DFT results

r2SCAN meta-GGA predicts that the Rh-Ag-Zn compound RhAg$_2$Zn$_5$ in I4/mmm has a unit-cell parameter a of 3.933 Å, a length of lattice vector c of 15.01 Å, a density of 9.237 g/cm^3, a ⟨d$_{NN}$⟩ of 2.664 Å and a smallest interatomic separation of 2.644 Å.
r2SCAN meta-GGA gives F substituting for O (3-fold site) in LaAlGeO5 in C2/c (1 in 20) a unit-cell parameter a of 6.682 Å, a lattice constant b of 8.984 Å, a length of lattice vector c of 6.982 Å, a doped-site bond distance d$_{avg}$, averaged over the 2 nearest neighbours of 1.944 Å and a ΔV/V (per-atom volumes) of 1.632 %.
r2SCAN meta-GGA predicts that Ga3PAsSb in Pmn21 has a unit-cell parameter a of 4.068 Å, a lattice constant b of 12.22 Å and a length of lattice vector c of 5.722 Å.
r2SCAN meta-GGA predicts that Hf2TaNb3C6 in P-3m1 has a unit-cell parameter a of 3.198 Å and a length of lattice vector c of 15.71 Å.
r2SCAN meta-GGA predicts that Al-site Cd in Fe-Co-Al compound Fe$_3$Co$_4$Al in P4/mmm (site fraction 1/4) has a unit-cell parameter a of 4.025 Å, a length of lattice vector c of 5.727 Å, a doped-site bond distance d$_{avg}$, averaged over the 8 nearest neighbours of 2.558 Å and a ΔV/V (per-atom volumes) of 1.423 %.
r2SCAN meta-GGA gives Si2CGe in C2 a unit-cell parameter a of 10.83 Å, a lattice constant b of 4.907 Å, a length of lattice vector c of 7.064 Å, a density of 3.919 g/cm^3, a ⟨d$_{NN}$⟩ of 2.033 Å and a lattice angle β of the conventional cell of 107.5 °.
r2SCAN meta-GGA gives the lanthanum nickel arsenide LaNiAs$_2$ in P4/nmm a unit-cell parameter a of 4.014 Å, a length of lattice vector c of 10.16 Å, a density of 7.051 g/cm^3, a ⟨d$_{NN}$⟩ of 2.680 Å and a smallest interatomic separation of 2.363 Å.
DFT (PBEsol) predicts that In$_3$PSb$_2$ in P$\bar{3}$m1 has a unit-cell parameter a of 4.005 Å, a length of lattice vector c of 10.81 Å, a density of 6.848 g/cm^3, a ⟨d$_{NN}$⟩ of 2.863 Å and a smallest interatomic separation of 2.746 Å.
r2SCAN meta-GGA gives Sc-site Zr (next to 2 Cu and 10 Ga) in Sc-Cu-Ga compound Sc$_3$Cu$_2$Ga$_9$ in C2/m (site fraction 1/6) a unit-cell parameter a of 10.63 Å, a lattice constant b of 11.69 Å, a length of lattice vector c of 3.988 Å, a doped-site bond distance d$_{avg}$, averaged over the 12 nearest neighbours of 2.972 Å and a ΔV/V (per-atom volumes) of -0.017 %.
rev-vdW-DF2 predicts that the manganese nickel sulfide MnNiS$_4$ in C2/m has a unit-cell parameter a of 11.45 Å, a lattice constant b of 3.349 Å, a length of lattice vector c of 5.826 Å, a density of 4.168 g/cm^3, a ⟨d$_{NN}$⟩ of 2.281 Å and a lattice angle β of the conventional cell of 120.4 °.
r2SCAN meta-GGA predicts that Al-site Zn (10-fold site) in iron aluminum silicide FeAl$_3$Si$_2$ in Pbcn (site fraction 1/12) has a unit-cell parameter a of 6.009 Å, a lattice constant b of 6.020 Å, a length of lattice vector c of 9.410 Å, a doped-site bond distance d$_{avg}$, averaged over the 10 nearest neighbours of 2.604 Å and a ΔV/V (per-atom volumes) of -0.245 %.
r2SCAN meta-GGA predicts that the Ta-Zn compound Ta$_6$Zn$_7$ in R$\bar{3}$m has a unit-cell parameter a of 5.016 Å and a length of lattice vector c of 27.30 Å. In the lab, it shows a = 5.035, c = 27.528 Å (cell quoted from ICSD entry 652935).